DFT results

| Compound | Symmetry | Method | Result | observed |
|---|---|---|---|---|
| NiTa2O6 | P42/mnm | r2SCAN+U | largest local moment 1.71 μ_B; μ0M 0.00 T; energy by which FM order is favored over the best competing order -4 meV per magnetic atom | ordered moment 1.6 μB (for Ni, 1.5 K, neutron powder diffraction) |
| CaZr4(PO4)6 | R-3 | HSE | calculated min. direct gap 6.22 eV | - |